Simulation summary

| crystal | space group | system | functional | remark | result | measured |
|---|---|---|---|---|---|---|
| rhombohedral Ga5Al2As4Sb3 | R3m, no. 160 | -1.5% biaxial strain in the (10-10) plane | SevenNet-0 (machine-learned potential) | without LO-TO splitting | highest-frequency Γ mode without LO–TO splitting 333 1/cm | - |
| rhombohedral Ag2SiTeO6 | R3, no. 146 | - | RS-DDH+SOC | - | theoretical min. direct gap 3.140 eV | - |
| Cs2AcLaSe4 | P2/m | - | PET-MAD-S 1.6 (machine-learned potential) | - | Hill shear modulus 20.03 GPa; aggregate Young's modulus Y (VRH) 49.73 GPa; maximum zone-centre phonon frequency ω_max of the modelled cell 155.8 1/cm; Hill-averaged Poisson ratio 0.241; longitudinal sound velocity v_l (polycrystalline) 3.327 km s⁻¹; isotropic aggregate V_S 1.943 km s⁻¹ | - |
| Ca2AgAuCu2Si4 | C222 | - | DFT (LDA) | - | DOS near E_F (about ±0.4 eV) 0.319 states/eV per atom | - |
| cubic Hf3MnO | Pm-3m, no. 221 | - | DFT-r2SCAN | - | softest optical mode frequency at q = 0 (negative if unstable) 111.7 1/cm | - |
| cubic TaIrGe | F-43m, no. 216 | +2.4% biaxial strain in the (110) plane | DD-PBE0 | - | theoretical min. direct gap 1.613 eV | - |
| rhombohedral ScAlN2 | R-3m, no. 166 | at 5 GPa | DFT-PBEsol | - | theoretical min. direct gap 2.501 eV | - |
| PbSnTe2 | R3m | - | DFT-r2SCAN | without LO-TO splitting | highest-frequency Γ mode without LO–TO splitting 139 1/cm | Pb0.5Sn0.5Te (alloy, cubic rocksalt, Fm-3m): highest zone-centre phonon = 41.13 cm⁻¹ (300 K, inelastic neutron scattering) |
| tetragonal Cs5AgCl4 | I4/mmm, no. 139 | +0.8% uniaxial strain along [001] | PET-MAD-S 1.6 (machine-learned potential) | - | V/N 44.5 Å³/atom | - |
| tetragonal platinum silicide | P4/nmm, no. 129 | - | HSEsol+SOC | - | DOS near E_F (about ±0.2 eV) 0.092 states/eV per atom | - |
| tetragonal Li2MgZnAs2 | P-4m2, no. 115 | 2 + 2 superlattice | PET-OMat-S (machine-learned potential) | - | ΔH_f -0.63 eV/atom | - |
| trigonal SrNiSeO6 | P312, no. 149 | at 6 GPa | DFT-PBEsol | - | softest optical mode frequency at q = 0 (negative if unstable) 142.2 1/cm | - |